First-principles data

| Formula | Space group | lab value | Method | Atomic volume [Å³ per atom] |
|---|---|---|---|---|
| CsCeCdSe3 | Cmcm | volume = 32.91 Å³/atom (153 K, diffraction) | PBE | 34.9 |
| B2 HfRh | - | volume = 16.80 Å³/atom (diffraction) | HSE06 | 17.1 |
| trigonal Mg3Sb2 | - | volume = 26.18 Å³/atom (diffraction) | HSE06 | 26.1 |
| scheelite SrWO4 | - | - | HSE06 | 14.8 |
| NaB3O5 | P2_1/c | volume = 11.12 Å³/atom (diffraction) | optB88-vdW | 11.1 |
| Rb2CO3 | P2_1/c | volume = 17.98 Å³/atom (diffraction) | PET-MAD (a learned potential that was trained on r²SCAN), at its own relaxed structure and not DFT's | 18.1 |
| paraelectric SbSI | - | volume = 29.49 Å³/atom (diffraction) | BEEF-vdW | 34.7 |
| antifluorite Li2S | - | volume = 15.62 Å³/atom (diffraction) | r²SCAN0 | 15.2 |